Simulation summary

Formula  Space group  System  measured  Theory  Remark  Highest phonon wavenumber at q = 0 (without LO–TO splitting) [1/cm]
Cd4Co  I4/m  -  -  HSE  without LO-TO splitting  196
Cu3BiS2Te2  Cmm2  -  -  r²SCAN  without LO-TO splitting  335
B2PSb  R3m  -  -  r²SCAN  without LO-TO splitting  785
L10 NiFe  P4/mmm  -  -  MACE-MPA-0 (machine-learned potential)  without LO-TO splitting  251
L12 PbPt3  Pm-3m  -  -  GGA-PBEsol  without LO-TO splitting  157
Be4HgS5  I-4m2  -  -  r²SCAN  without LO-TO splitting  638
GeSb2Te4  R3m  +1.5% shear strain between [1-100] and [0001]  GeSb2Te4 (alloy, R-3m): highest zone-centre phonon 172.5 cm⁻¹ (film, Raman scattering at 633 nm)  rVV10  without LO-TO splitting  171
CdCoOS  P4/nmm  -  -  MACE-MPA-0 (machine-learned potential)  doubtful: it relaxed to a cell whose proportions differ from the given one's by over 8%; without LO-TO splitting  363
S2Se4Sn2Ti  P-3m1  +3% biaxial strain in the (0001) plane, other dimensions held  -  MACE-MPA-0+D3(BJ) (machine-learned potential)  without LO-TO splitting  268
zircon (O4SiZr)  -  +4.5% biaxial strain in the (110) plane  unstrained O4SiZr (zircon, tetragonal, I41/amd): highest zone-centre phonon 1008 cm⁻¹ (Raman spectroscopy)  GGA-PBEsol  without LO-TO splitting  927
AlBGa2P4  P3m1  +3% biaxial strain in the (10-10) plane, other dimensions held  -  HSE  without LO-TO splitting  670
WMo3S8  P-6m2  -  -  PET-OMAD-S+D3(BJ) (machine-learned potential)  without LO-TO splitting  470
Zn5Zr  Cmmm  -  -  HSE  without LO-TO splitting  225
Al2Ga3P3Sb2  Imm2  -3% biaxial strain in the (001) plane, other dimensions held  -  r²SCAN  without LO-TO splitting  448
Cr7Mo  I4/mmm  -  -  GGA-PBEsol  without LO-TO splitting  325
AlGa2In2P5  Imm2  -  -  GGA-PBEsol  without LO-TO splitting  425